DFT results

compound; space group; system; method; remark; resistivity ρ at 300 K [μΩ·cm]; experimental value
MgRhPdZn intermetallic; F4̄3m; -; GGA-PBEsol; -; 4.8; -
Sc₂HfCu intermetallic; P4/mmm; -; r²SCAN; -; 49.5; -
RuZn₂ intermetallic; P4/mmm; -; r²SCAN; -; 16.8; -
TaZrTi2N4; Pmm2; -; r²SCAN; -; 29.8; -
MoNi₂Ru intermetallic; P4/mmm; -; r²SCAN; doubtful; 25.7; -
WNi₂Cu intermetallic; P4/mmm; -; GGA-PBEsol; -; 9.0; -
Sr₂Au intermetallic; I4/mmm; -; GGA-PBEsol; -; 17.6; -
CaF2-type nickel disilicide; -; (111) in-plane biaxial strain of +1.2%; GGA-PBEsol; -; 11.1; unstrained NiSi2 (Fm-3m): resistivity 50 μΩ cm (295 K)
ZrNbV2N4; Pmm2; -; GGA-PBEsol; -; 35.4; -
zirconium nitride Zr₆N; P3̄1m; -; r²SCAN; -; 92.4; -
strontium calcium rhodium germanide SrCaRh₂Ge₂; P4mm; -; r²SCAN; -; 43.7; -
tantalum titanium silicide TaTiSi; I4/mmm; cell parameters taken from ZrTiSi; r²SCAN; -; 39.1; -
BaSr₂CaPd intermetallic; P4/mmm; -; GGA-PBEsol; -; 32.8; -
TaV2Ga; P4/mmm; -; GGA-PBEsol; -; 27.2; -
Ru₂Ti₂CN; Pm; -; r²SCAN; doubtful; 132.3; -
barium platinum zinc silicide BaPtZn₂Si; I4mm; -; GGA-PBEsol; -; 24.5; -